As measured, BaTiO3 (P4mm) has a formation enthalpy of -1660 kJ/mol (298 K, Barin's thermochemical tables). According to MS-B86bl, rhombohedral barium titanate (R3m) has a formation energy of -3.0 eV per atom. At the PET-OMat-S (machine-learned potential) level, NiCoSn4 (I422) shows a formation energy of -0.1 eV per atom. According to DFT-PBEsol, Ag2InAsSe4 (I-4) has a formation energy of -0.1 eV per atom. According to r2SCAN+rVV10, PtNi3Cu2 (P-3m1) has a formation energy of 0.0 eV per atom. At the DFT-PBEsol level, Sr3Y2Cu2O5Se2 (I4/mmm) shows a formation energy of -2.4 eV per atom. According to DFT-HSE06, ordered ZrSb0.5P0.5 (P63/mmc) (remark: doubtful: it includes the strain energy of another functional's geometry) has a formation energy of -1.3 eV per atom. At the DFT-PBEsol level, Au7Pd2In2 (C2/m) shows a formation energy of 0.0 eV per atom. According to PET-OMAD-S (machine-learned potential), ZrAuSn (P-6m2) has a formation energy of -0.5 eV per atom. According to vdW-DF3-opt2, CsIn4I5 (R-3m) (remark: doubtful: it includes the strain energy of another functional's geometry) has a formation energy of -0.9 eV per atom. According to MS2, W5Rh (P4/mmm) (remark: doubtful: it includes the strain energy of another functional's geometry) has a formation energy of 0.2 eV per atom. According to DFT (LDA), TiPt3Al5 (Imm2) (remark: doubtful: it includes the strain energy of another functional's geometry) has a formation energy of -0.8 eV per atom. At the rev-vdW-DF2 level, Cu3VO4 (copper(I) vanadate) (P-3m1) shows a formation energy of -1.3 eV per atom.